Simulation summary

Crystal; Space group; Case; Method; Result; observed
Cu₆NbTi₂; P6/mmm, No. 191; -; DFT-r2SCAN; formation enthalpy -0.08 eV atom⁻¹; -
PbBrCl; Cmmm; on the lattice of CaBrCl; rev-vdW-DF2; lowest optical phonon frequency at Γ (imaginary shown as negative) -73.72 cm^-1; -
InAlGa₄N₆; R3, No. 146; -; DFT-PBEsol; electron effective mass m* 0.17 mₑ; -
NiPd₄Fe₄; I4/mmm, No. 139; -; DFT-r2SCAN; magnetic moment 1.58 μB per atom; -
RuSc₆Se₂; P6̄2m, No. 189; under 12 GPa pressure; DFT-r2SCAN; density of states within about 0.2 eV of the Fermi energy 0.826 states/eV per atom; -
alpha-TeVO₄; -; (100)-plane biaxial strain: +0.5%; DFT-r2SCAN; "a-axis lattice constant 5.075 Å; lattice parameter b 4.955 Å; lattice parameter c 12.72 Å; crystallographic density Dx 5.242 g/cm³; mean NN distance 1.844 Å; smallest first-neighbour distance of vanadium 1.708 Å"; TeVO4 (monoclinic beta, P21/c): a = 4.34, b = 13.494, c = 5.445 Å (10 K, synchrotron powder XRD, on the paper's own axes)
Zn₃BeSe₄; P4̄3m, No. 215; uniaxial strain ε = +1.5% along [001]; PET-MAD-S 1.6 (machine-learned potential); cell volume per atom 21.3 A^3/atom; -
GaNi₂Mg; Fm3̄m, No. 225; lattice fixed to that of MgPd₂Ga; DFT-PBEsol; "elastic constant C44 12.54 GPa; maximum local spin moment 0.000 μB; Poisson's ratio νH in the Hill approximation 0.421; aggregate compressional wave velocity VP 3.450 km/s; speed of sound (shear waves, polycrystal) 1.277 km/s; Debye temperature ΘD from the average sound velocity 176.1 K"; -
AuPt₃; Pm3̄m, No. 221; -; DFT-r2SCAN; "density of states within about 0.2 eV of the Fermi energy 0.964 states/eV per atom; mean Fermi velocity ⟨vF⟩ 4.306 10⁵ m/s"; -
C₁₄N₂H₆SeS; P1, No. 1; under 1.5 GPa pressure; ωB97X; computed band gap Eg 6.60 eV; -
CdH₁₂TeO₉; R3, No. 146; -; DFT-r2SCAN; "polycrystalline shear modulus in the Voigt-Reuss-Hill approximation 10.14 GPa; Hill-averaged Young's modulus 27.67 GPa; elastic constant C11 66.16 GPa; elastic constant C12 37.98 GPa; elastic constant C13 18.15 GPa"; -
ordered Zn₀.₅Hg₀.₅Se₀.₅Te₀.₅; P3m1, No. 156; -; BEEF-vdW; formation enthalpy -0.29 eV atom⁻¹; -
MoTaCN; P3m1, No. 156; -; PET-OMat-S (machine-learned potential); lowest optical phonon frequency at Γ (imaginary shown as negative) 99.14 cm^-1; -
Sr2SnO4; Fddd; -; DFT-r2SCAN; median energy of optical transitions 9.081 eV; -
ordered Mg₀.₅Hg₀.₅GeP₂; I4̄, No. 82; uniaxial strain ε = +2.4% along [001]; LAK; median energy of optical transitions 4.400 eV; -
ordered FeSn₀.₅Si₀.₅; P4/mmm, No. 123; lattice fixed to that of Fe₂GaSi; vdW-DF2; "density of states within about 0.2 eV of the Fermi energy 0.366 states/eV per atom; mean Fermi velocity ⟨vF⟩ 2.858 10⁵ m/s"; -